Computed values

With CAM-B3LYP, we obtain for a neutral vacant F site (Va_F) (site 2 of 3) in Li2MoOF5 (Cm) (periodic cell with 27 atoms) (remark: doubtful) a computed widest gap in the density of states around EF of 5.310 eV. With rev-vdW-DF2, we obtain for Pd replacing Ta (Pd_Ta) in θ-TaN (P-6m2) (25% Pd-doped) a DOS within ~0.4 eV of EF of 0.331 states/eV per atom. Calculations on the (11-20) NaRhS2 surface (P-3m1) (7.2 Å thick film) with r2SCAN yield an electron affinity χ of 4.2 eV. With HSE06, we obtain for the (10-10) YRh4Ga2Al surface (R-3m) (5.0 Å thick film) a DOS within ~0.2 eV of EF of 0.395 states/eV per atom. Calculations on a neutral Zn interstitial in Y3Zn (P4/mmm) (32-atom cell) with r2SCAN yield a maximum displacement of a host atom from its unrelaxed position of 0.265 Å. Calculations on Au substituting for Ti in ramsdellite TiO2 (Pnma) (1 in 8) with PBE0 yield a computed widest gap in the density of states around EF of 2.342 eV, a computed energy gap between occupied and unoccupied states of 2.342 eV, a total spin magnetic moment of the cell of 1 μ_B and a maximum site-projected spin moment of 0.392 μ_B. When undoped TiO2 (phase not stated) is measured, the band gap is 3.03 eV (0 K). Calculations on the (100) surface of LaAuAgGe2 (I-4m2) (6.5 Å film) with HSE06 yield a DOS within ~0.2 eV of EF of 0.358 states/eV per atom. Calculations on Li replacing Mg (Li_Mg) in MgPtGa3 (I4mm) (11.1% Li-doped) with PBEsol yield a DOS within ~0.4 eV of EF of 0.337 states/eV per atom. With HSE06, we obtain for ordered CdGa4P4Se0.5S0.5 (Pm) a mixing energy relative to CdGa4P4S and CdGa4P4Se in the R3m structure of 0.315 meV per atom. With PBEsol, we obtain for the (010) Ca2GaSi surface (Amm2) (6.6 Å thick film) a work function of 3.4 eV. Calculations on Pd2AgS3 (P-3m1) with HSE06 yield a computed widest gap in the density of states around EF of 0.539 eV and a computed energy gap between occupied and unoccupied states of 0.539 eV. Calculations on the (110) Bi2SeO6 surface (Ccce) (5.3 Å thick film) with LDA yield an E_vac − E_VBM of 6.7 eV. Calculations on the neutral Ga self-interstitial (Ga_i) in ordered SrAu2Ga1.5Al0.5 (P-4m2) (30-atom cell, chemical potentials of the pure elements) with HSE06 (remark: doubtful: it includes the strain energy of another functional's geometry) yield a ΔEf of 1.3 eV. With PBEsol, we obtain for In replacing Ge (In_Ge) in Fe3Ge (Pm-3m) (1 out of 8) a substitution energy of 1.3 eV. Calculations on Y3PtIn3Sn2 (P-62m) with MACE-MPA-0 (machine-learned potential) yield a lowest zone-center optical phonon frequency (negative if imaginary) of 53.48 cm-1. Calculations on the (110) alpha-LiBi surface (21.3 Å thick film) with r2SCAN+SOC (remark: doubtful: it includes the strain energy of another functional's geometry) yield an E_surf of 0.3 J m⁻². With HSE03, we obtain for a neutral S-on-Sn antisite (site 3 of 3) in TiSn3S8 (P3m1) (48-atom cell) (remark: doubtful: the cells may differ in a second way, such as a distortion that only some of them made, so their differences needn't come from the stated change) a computed widest gap in the density of states around EF of 1.255 eV and a computed energy gap between occupied and unoccupied states of 1.255 eV. With MACE-MPA-0 (machine-learned potential), we obtain for V8Au (I4/mmm) (remark: without LO-TO splitting) a top zone-centre optical mode of 254 cm-1. Calculations on the (101) Ta2Mo5 surface (I4/mmm) (9.4 Å thick film) with r2SCAN yield a DOS within ~0.2 eV of EF of 0.967 states/eV per atom. With HSE06, we obtain for a neutral Si vacancy in SrCaSi (F-43m) (24-atom cell) a total spin magnetic moment of the cell of 2 μ_B and a maximum site-projected spin moment of 0.031 μ_B. Calculations on Sc5Rh4Sn (P4/mmm) with PBEsol yield a K0 of 121 GPa. Calculations on Ga replacing Sn (Ga_Sn) in Pb2SnBr6 (R-3m) (1 out of 4) with LDA (remark: doubtful: the moment doesn't fit the electron count, so bands are partly filled on this k-mesh) yield a total spin magnetic moment of the cell of 0.778 μ_B and a maximum site-projected spin moment of 0.253 μ_B. Calculations on Sn replacing Sb (Sn_Sb) in ordered In0.5Ga1.5NSb (C2) (25% Sn-doped) with HSE06 yield a DOS within ~0.4 eV of EF of 0.169 states/eV per atom. With PBEsol, we obtain for Nb3VB4 (Cm) an enthalpy of formation of -0.8 eV per atom. With r2SCAN, we obtain for the (10-10) ScGaAl2O6 surface (P-3m1) (5.4 Å thick film) a mean nearest-neighbour distance of 1.849 Å, a separation of the film's two opposite outermost atomic planes of 4.709 Å and a closest atom–atom distance of 1.715 Å. Calculations on BaLa2ZnS5 (I4/mcm) with r2SCAN yield a cell parameter a of 8.008 Å and a unit-cell edge length c of 13.68 Å. In experiments on BaLa2ZnS5 (I4/mcm), a = 7.982, c = 13.671 Å (diffraction). Calculations on a neutral Bi antisite on the P site (Bi_P) in Ti2PBi (P6_3/mmc) (32-atom cell, chemical potentials of the pure elements) with SevenNet-0 (machine-learned potential) yield a ΔEf of 2.5 eV. Calculations on In substituting for Al (next to 2 As and 2 P) in Ga2AlP2As (Pmm2) (1 in 4) with HISS yield a computed widest gap in the density of states around EF of 2.223 eV and a computed energy gap between occupied and unoccupied states of 2.223 eV. Calculations on Ti2CrCN2 (I4mm) with PET-OMat-S (machine-learned potential) (remark: not the ground state) yield a K0 of 240 GPa. Calculations on Mn9Si2Ge (P-3m1) with PET-OMat-S (machine-learned potential) yield a mean atomic volume of 12 Å^3/atom. With PBEsol, we obtain for ordered MgGe0.5Si0.5As2 (I-4) a density of 3.882 g cm⁻³, a mean nearest-neighbour distance of 2.434 Å, a cell parameter a of 5.954 Å, a unit-cell edge length c of 10.84 Å and a mean bond length at the Mg site for 4-fold coordination of 2.616 Å. With PBEsol, we obtain for Ge substituting for O in rhombohedral BaTiO3 (R3m) (1 in 21) a substitution energy of 9.4 eV.